SevenNet-0 (machine-learned potential) predicts that Hg1 Mg7 S6 Te2 (P3m1) has an average volume per atom of 26 Å^3/atom.

GFN1-xTB (tight binding) gives Co1 Ni2 Pt1 Si4 (Pm) (-0.8% axial strain in the [100] direction) (remark: doubtful: it relaxed to a cell whose proportions differ from the given one's by over 8%) an average volume per atom of 14 Å^3/atom.

PBE predicts that As4 Fe3 Ni1 (Pm) has an average volume per atom of 14 Å^3/atom.

PET-OMAD-S (machine-learned potential) gives Cd1 F2 (P4_2/mnm) an average volume per atom of 15 Å^3/atom. Experimentally, Cd1 F2 (Fm-3m) has a volume of 13.03 Å³/atom (diffraction).

r2SCAN+rVV10 gives Pb3Zr2TiO9 (Amm2) (-3% biaxial strain in the (100) plane) an average volume per atom of 13 Å^3/atom.

PBEsol gives Ga4 P3 Sb1 (R3m) an average volume per atom of 22 Å^3/atom.

AM05 predicts that Mg4SSe3 (P3m1) has an average volume per atom of 26 Å^3/atom.

PET-MAD-S 1.6 (machine-learned potential) predicts that Ge5 Pb3 (P3m1) has an average volume per atom of 29 Å^3/atom.

PBEsol predicts that fluorite-type BaF2 has an average volume per atom of 19 Å^3/atom. As measured, it has a volume of 19.86 Å³/atom (diffraction).

PBE+D3(BJ) gives SnSSe (P2/m) (+2% uniaxial strain along [001]) an average volume per atom of 24 Å^3/atom.

SevenNet-0 (machine-learned potential) predicts that rock-salt CeSb (-1% isotropic strain within the (001) plane) has an average volume per atom of 32 Å^3/atom.

MACE-MPA-0 (machine-learned potential) gives Ca1 In1 (Pm-3m) an average volume per atom of 29 Å^3/atom.

PBE gives Mn3 S2 Se1 (I-4m2) (-2.4% isotropic strain within the (001) plane) (remark: not the ground state) an average volume per atom of 23 Å^3/atom.

PBEsol predicts that La2 Ni1 O10 Ti3 (I-4m2) has an average volume per atom of 12 Å^3/atom.

rSCAN predicts that Ag1 Li1 O6 Ta2 (Cmmm) has an average volume per atom of 12 Å^3/atom.

vdW-DF-cx gives Be1 Mg1 Se2 (R-3m) (remark: doubtful: the cell isn't fully relaxed) an average volume per atom of 18 Å^3/atom.